NiCo3GeSi3 (R3), Ga(Ge) defect, 1-in-4 replacement by PBEsol -> lattice parameter a 6.262 Å, lattice parameter c 7.773 Å, mean distance between the dopant and its 13 nearest neighbours 2.569 Å, ΔV/V (per-atom volumes) -0.072 %
V2Bi2O7Cl (P1), distant dopant pair by r2SCAN -> lattice parameter a 7.043 Å, lattice constant b 7.148 Å, lattice parameter c 7.679 Å, d_min(Cl–Cl) 4.041 Å
zinc(II) oxide (F-43m) by PBE -> lattice parameter a 4.618 Å, volumetric mass density 5.490 g/cm^3, average nearest-neighbor distance ⟨dNN⟩ 2.000 Å, mean nearest-neighbour (NN) distance of zinc for a coordination number of 4 2.000 Å [experimental value: a = 4.463 Å (zinc blende); ZnO (wurtzite, P63mc): density 5.7 g/cm³ (300 K)]
Si7C (P-43m) by PBEsol -> lattice parameter a 5.162 Å
Ga3Rb (F222), Sn(Ga) defect (4-fold site), 1-in-18 replacement by PBE -> lattice parameter a 9.201 Å, lattice parameter c 15.46 Å, mean distance between the dopant and its 4 nearest neighbours 2.732 Å
SnSi6C7 (R3m), Ga(Si) defect (site 5 of 6), Ga doping level: 16.7% by PBEsol -> lattice parameter a 3.157 Å, lattice parameter c 55.35 Å, mean distance between the dopant and its 4 nearest neighbours 1.991 Å, ΔV/V (per-atom volumes) 2.474 %
TiTaO4 (I41md), Mn substituting for Ti, 16.7% Mn by PBE -> lattice parameter a 6.731 Å, lattice parameter c 6.107 Å, mean distance between the dopant and its 6 nearest neighbours 2.134 Å, ΔV/V (per-atom volumes) 0.440 %
pyrochlore silver metaantimonate, Ge(Sb) defect, 1-in-8 replacement by r2SCAN -> lattice parameter a 10.22 Å, mean distance between the dopant and its 6 nearest neighbours 1.896 Å, ΔV/V (per-atom volumes) -2.009 %
GeSi3O8 (Immm) by PBE -> lattice parameter a 5.491 Å, lattice constant b 6.053 Å, lattice parameter c 6.107 Å
HfSTe, two-dimensional structure by PBE -> lattice parameter a 3.802 Å, separation of the outermost nuclei along the surface normal 3.203 Å
TiInF4 (P-43m) by PBEsol -> lattice parameter a 5.085 Å
SnSi3 (R3m), As(Sn) defect, As doping level: 25% by r2SCAN -> lattice parameter a 3.984 Å, lattice parameter c 19.91 Å, mean distance between the dopant and its 4 nearest neighbours 2.479 Å, ΔV/V (per-atom volumes) -2.877 %
Al2Ga2N3P (Pm) by LDA -> lattice parameter a 5.350 Å, lattice constant b 3.277 Å, lattice parameter c 5.770 Å
LiBC5 (Amm2) by PBE -> lattice parameter a 3.862 Å, lattice constant b 7.646 Å, lattice parameter c 4.429 Å
monoclinic rubidium tantalate by PBEsol -> lattice parameter a 9.609 Å, lattice constant b 8.515 Å, lattice parameter c 8.121 Å, volumetric mass density 6.311 g/cm^3, average nearest-neighbor distance ⟨dNN⟩ 2.086 Å, β angle of the conventional unit cell 95.09 deg [experimental value: a = 9.589, b = 8.505, c = 8.135 Å (X-ray diffraction, on the paper's own axes)]
WTaS4, two-dimensional structure by PBE -> lattice parameter a 3.274 Å, lattice constant b 5.683 Å, average nearest-neighbor distance ⟨dNN⟩ 2.436 Å, separation of the outermost nuclei along the surface normal 3.137 Å, mean nearest-neighbour (NN) distance of tantalum for a coordination number of 6 2.466 Å